| compound | space group | case | method | remark | result | measured |
|---|---|---|---|---|---|---|
| tetragonal HgBr | I4/mmm | - | evGW@r²SCAN | - | calculated lowest direct bandgap 4.573 eV | - |
| tetragonal MgHgGe2As4 | I-4 | - | HSE | - | calculated lowest direct bandgap 0.669 eV | - |
| monoclinic K2TiBr4I2 | C2/m | - | HSE | - | calculated lowest direct bandgap 2.473 eV; median ħω of optical transitions 7.191 eV | - |
| In2AlTeSe2 | Cm | -2% biaxial strain in the (001) plane | HSE06+D3 | - | calculated lowest direct bandgap 1.968 eV; energy difference ΔE with respect to the unstrained lattice 6.758 meV per atom; mean in-plane stress (negative in compression) -1.830 GPa | - |
| orthorhombic CBr2S4 | Pna21 | - | HSE | - | calculated lowest direct bandgap 2.927 eV; hole effective mass (harmonic mean over directions) 1.847 m0 | - |
| monoclinic In3Al2As2Sb3 | Cm | (001) biaxial strain, ε_∥ = +2%, ε_⊥ = 0 | HSE | - | calculated lowest direct bandgap 0.612 eV; energy difference ΔE with respect to the unstrained lattice 9.632 meV per atom; mean in-plane stress (negative in compression) 2.341 GPa | - |
| trigonal InAl5P2As4 | P3m1 | -1% (0001) biaxial strain | DD-PBE0 | - | calculated lowest direct bandgap 1.798 eV; median ħω of optical transitions 4.991 eV | - |
| monoclinic RbLiCuAs | P21/m | +1% (001) biaxial strain | vdW-DF-cx | - | calculated lowest direct bandgap 0.911 eV | - |
| triclinic C2Cl16Si6 | P-1 | at 1.5 GPa | PBEsol+D3(BJ) | - | calculated lowest direct bandgap 4.434 eV | - |
| rhombohedral Bi4Se3Te3 | R3m | - | r²SCAN+D3(BJ) | - | calculated lowest direct bandgap 0.459 eV | - |
| trigonal InGa2TeSe2 | P3m1 | (0001) biaxial strain, ε_∥ = +2%, ε_⊥ = 0 | mBEEF | - | calculated lowest direct bandgap 0.426 eV | - |
| trigonal SnPt2S3Se3 | P3m1 | - | evGW0@r²SCAN | - | calculated lowest direct bandgap 1.719 eV | - |
| rhombohedral Al7As3Sb4 | R3 | - | HSEsol | - | calculated lowest direct bandgap 2.226 eV | - |
| triclinic C4H5NO4S | P-1 | -1% (100) biaxial strain | HSE06+D3(BJ) | - | calculated lowest direct bandgap 4.906 eV | - |
| monoclinic C3BrN | P21/m | at 8 GPa | rev-vdW-DF2 | - | calculated lowest direct bandgap 2.468 eV | - |
| Mg3ZnCd2S4Se2 | P1 | - | HSE | - | calculated lowest direct bandgap 3.232 eV | - |
| hexagonal Sr2Ag2PSb | P-6m2 | - | HSE12 | doubtful | calculated lowest direct bandgap 0.455 eV | - |
| orthorhombic Sc2O3 | Pbcn | - | HSE | - | calculated lowest direct bandgap 5.476 eV; relative total energy (Pbca phase taken as zero) 16.75 meV per atom | Sc2O3 (Ia-3): band gap = 6.3 eV |
| orthorhombic BaCaHf2O6 | Pmm2 | - | HSE06@PBE | - | calculated lowest direct bandgap 5.727 eV | - |
| C6Cl4S4 | P21/c | +2.4% uniaxial strain along [001] | DD-r²SCANH | - | calculated lowest direct bandgap 3.211 eV | - |
| tetragonal WO3 | P-421m | under uniaxial strain of -1.6% in the [001] direction | HSE | - | calculated lowest direct bandgap 2.724 eV | unstrained WO3 (P21/c): smallest direct gap = 3.5 eV (direct optical gap, photoelectrochemical) |
| orthorhombic Si5Ge4Sn | Imm2 | at 2 GPa | GW (G₀W₀@HSE06) | - | calculated lowest direct bandgap 0.662 eV | - |
| Cd4HfSiO8 | P2/m | - | SOGGA11 | - | calculated lowest direct bandgap 1.722 eV | - |
| monoclinic C8H18N2S4 | C2/m | - | r²SCAN+rVV10 | - | calculated lowest direct bandgap 2.373 eV | - |